PBE+D3(BJ) run on Ti2SSe3 (P-3m1, no. 164), P-3m1 atomic arrangement with 12% mixed pairs finished: calculated density = 5.081 g cm⁻³, mean nearest-neighbour (NN) spacing = 2.496 Å, lattice parameter a = 3.449 Å, c = 23.14 Å
PBE run on Bi3InSc2 (P-6m2, no. 187) finished: calculated density = 7.739 g cm⁻³, mean nearest-neighbour (NN) spacing = 3.049 Å, lattice parameter a = 4.490 Å, c = 10.22 Å, mean bond length between the In site and its 8 nearest neighbours = 3.255 Å
PBE run on Sn3Zr3N8 (R-3m, no. 166) finished: calculated density = 6.448 g cm⁻³, mean nearest-neighbour (NN) spacing = 2.122 Å, lattice parameter a = 6.447 Å, c = 15.92 Å, mean bond length between the Sn site and its 6 nearest neighbours = 2.220 Å
PBE run on GeBiInTe4 (P2, no. 3) finished: calculated density = 6.109 g cm⁻³, mean nearest-neighbour (NN) spacing = 2.844 Å, lattice parameter a = 7.239 Å, length of lattice vector b = 9.669 Å, c = 7.293 Å, β angle of the conventional unit cell = 105.0 degrees
PBEsol run on Sn2MnBa (I4/mmm, no. 139) finished: calculated density = 6.092 g cm⁻³, mean nearest-neighbour (NN) spacing = 2.971 Å, lattice parameter a = 4.401 Å, c = 24.19 Å, mean bond length between the Sn site and its 4 nearest neighbours = 2.878 Å
PBEsol run on ZrHfO4 (P21/m) finished: calculated density = 8.036 g cm⁻³, mean nearest-neighbour (NN) spacing = 2.063 Å, lattice parameter a = 5.783 Å, length of lattice vector b = 3.445 Å, c = 7.355 Å, β angle of the conventional unit cell = 109.7 degrees
PBEsol run on TaC (P3m1) finished: calculated density = 11.67 g cm⁻³, mean nearest-neighbour (NN) spacing = 2.068 Å, lattice parameter a = 3.439 Å, c = 13.41 Å, mean bond length between the Ta site and its 4 nearest neighbours = 2.076 Å; vs measured: TaC (cubic, Fm-3m): density 14.5 g/cm³ (293 K)
r2SCAN run on AlGaPSb (Pm, no. 6) finished: calculated density = 4.227 g cm⁻³, mean nearest-neighbour (NN) spacing = 2.470 Å
PBEsol run on Mg4TeO7 (F-43m), -1.2% biaxial strain in the (001) plane finished: calculated density = 3.540 g cm⁻³, mean nearest-neighbour (NN) spacing = 1.912 Å, shortest Te–neighbor distance in the first coordination shell = 1.968 Å, longest Te–X distance (X = first-shell neighbor) = 1.971 Å, lattice strain perpendicular to the (001) planes = 1.791 %
PBE run on Ca3BiNbO7 (I4mm) finished: calculated density = 4.267 g cm⁻³, mean nearest-neighbour (NN) spacing = 2.106 Å, lattice parameter a = 3.877 Å, c = 27.66 Å, mean bond length between the Nb site and its 6 nearest neighbours = 1.963 Å
PBE run on Sn3SiSe8 (Immm, no. 71) finished: calculated density = 5.162 g cm⁻³, mean nearest-neighbour (NN) spacing = 2.580 Å, lattice parameter a = 7.792 Å, length of lattice vector b = 9.146 Å, c = 9.172 Å
PBE+D3(BJ) run on MoNbSe4 (P21/m, no. 11) finished: calculated density = 6.784 g cm⁻³, mean nearest-neighbour (NN) spacing = 2.563 Å, lattice parameter a = 5.904 Å, length of lattice vector b = 3.340 Å, c = 12.65 Å, β angle of the conventional unit cell = 97.91 degrees
PBE run on Ge11C (P3m1, no. 156) finished: calculated density = 5.125 g cm⁻³, mean nearest-neighbour (NN) spacing = 2.366 Å, lattice parameter a = 3.940 Å, c = 19.54 Å, mean bond length between the C site and its 4 nearest neighbours = 2.265 Å
PBEsol run on Cd7Si (P4/mmm, no. 123), +1% [001] uniaxial strain finished: calculated density = 8.226 g cm⁻³, average Poisson strain = -0.289 %
PBEsol run on RuVSi (P31m, no. 157) finished: calculated density = 7.492 g cm⁻³, mean nearest-neighbour (NN) spacing = 2.443 Å, lattice parameter a = 6.241 Å, c = 3.550 Å, mean bond length between the V site and its 15 nearest neighbours = 2.861 Å
PBE run on Au2MgSiO4 (P-3m1, no. 164) finished: calculated density = 7.671 g cm⁻³, mean nearest-neighbour (NN) spacing = 1.970 Å, lattice parameter a = 2.865 Å, mean first-shell distance at the Au site = 2.075 Å
PBEsol run on SrCsI3 (Pm-3m, no. 221) finished: calculated density = 3.937 g cm⁻³, mean nearest-neighbour (NN) spacing = 3.427 Å, lattice parameter a = 6.330 Å, mean bond length between the Sr site and its 6 nearest neighbours = 3.165 Å; vs measured: SrCsI3 (Cmcm): density 4.25 g/cm³ (single crystal, Eu-doped)
PBE run on NbTaSi2 (P4/mmm) finished: calculated density = 8.021 g cm⁻³, mean nearest-neighbour (NN) spacing = 2.574 Å, lattice parameter a = 3.640 Å, c = 5.155 Å, mean bond length between the Si site and its 6 nearest neighbours = 2.575 Å
rev-vdW-DF2 run on Sn4Pb4C5Ge3 (P3m1) finished: calculated density = 7.521 g cm⁻³, mean nearest-neighbour (NN) spacing = 2.434 Å, lattice parameter a = 3.603 Å, c = 31.07 Å, mean first-shell distance at the Pb site = 2.268 Å
PBEsol run on Ta3IrSi4 (Pm) finished: calculated density = 11.80 g cm⁻³, mean nearest-neighbour (NN) spacing = 2.498 Å, lattice parameter a = 4.987 Å, length of lattice vector b = 4.310 Å, c = 5.691 Å, β angle of the conventional unit cell = 102.8 degrees
PBE run on Pb2SSe (R-3m, no. 166) finished: calculated density = 7.674 g cm⁻³, mean nearest-neighbour (NN) spacing = 3.033 Å, lattice parameter a = 4.316 Å, c = 21.15 Å, mean bond length between the Pb site and its 6 nearest neighbours = 3.052 Å
PBEsol run on NiTi2 (Fd-3m, no. 227), -2.4% [001] uniaxial strain finished: calculated density = 5.963 g cm⁻³, mean nearest-neighbour (NN) spacing = 2.491 Å, shortest Ti–neighbor distance in the first coordination shell = 2.421 Å, longest Ti–X distance (X = first-shell neighbor) = 2.996 Å, average Poisson strain = 0.956 %
PBEsol run on NbAs2 (C2/m, no. 12), starting from the C2 structure finished: calculated density = 7.594 g cm⁻³, mean nearest-neighbour (NN) spacing = 2.597 Å, lattice parameter a = 9.334 Å, length of lattice vector b = 3.361 Å, c = 7.770 Å, β angle of the conventional unit cell = 119.4 degrees; vs measured: density 7.41 g/cm³ (monoclinic), a = 9.402, b = 3.395, c = 7.821 Å (powder X-ray diffraction, on the paper's own axes)
PBE run on SnSi2O6 (C222, no. 21) finished: calculated density = 3.023 g cm⁻³, mean nearest-neighbour (NN) spacing = 1.661 Å, lattice parameter a = 5.239 Å, length of lattice vector b = 9.612 Å, c = 5.908 Å, mean bond length between the Sn site and its 4 nearest neighbours = 1.943 Å
rev-vdW-DF2 run on NbSi3C2Ge2 (P3m1, no. 156) finished: calculated density = 4.911 g cm⁻³, mean nearest-neighbour (NN) spacing = 2.151 Å, lattice parameter a = 3.066 Å, c = 28.79 Å, mean first-shell distance at the Nb site = 2.848 Å
PBE run on OsLiGe2O6 (Fm-3m, no. 225) finished: calculated density = 6.341 g cm⁻³, mean nearest-neighbour (NN) spacing = 2.061 Å, lattice parameter a = 7.715 Å, mean bond length between the Ge site and its 12 nearest neighbours = 2.728 Å
PBE run on Ru2PbSrO6 (Fm-3m, no. 225) finished: calculated density = 7.825 g cm⁻³, mean nearest-neighbour (NN) spacing = 2.153 Å, lattice parameter a = 7.954 Å, mean bond length between the Pb site and its 12 nearest neighbours = 2.812 Å
PBEsol run on Cd2STe (R-3m, no. 166) finished: calculated density = 6.837 g cm⁻³, mean nearest-neighbour (NN) spacing = 2.808 Å, lattice parameter a = 4.007 Å, c = 20.15 Å, mean bond length between the Cd site and its 6 nearest neighbours = 2.862 Å
PBEsol run on Ga5PSb4 (I-4) finished: calculated density = 5.411 g cm⁻³, mean nearest-neighbour (NN) spacing = 2.505 Å, lattice parameter a = 9.435 Å, c = 5.975 Å, mean bond length between the P site and its 4 nearest neighbours = 2.381 Å
PBE run on tetragonal Ni2BaAs2 finished: calculated density = 6.600 g cm⁻³, mean nearest-neighbour (NN) spacing = 2.583 Å, lattice parameter a = 4.146 Å, c = 11.85 Å, mean bond length between the Ni site and its 8 nearest neighbours = 2.649 Å; vs measured: a = 4.112, c = 11.54 Å
PBEsol run on SrAl2PbO6 (P4/mmm) finished: calculated density = 6.882 g cm⁻³, mean nearest-neighbour (NN) spacing = 2.036 Å, lattice parameter a = 3.781 Å, c = 7.505 Å, mean bond length between the Pb site and its 12 nearest neighbours = 2.639 Å
PBE+D3(BJ) run on WPBr (P-6m2) finished: calculated density = 9.182 g cm⁻³, mean nearest-neighbour (NN) spacing = 2.545 Å, lattice parameter a = 3.168 Å, c = 12.27 Å, mean bond length between the P site and its 3 nearest neighbours = 2.444 Å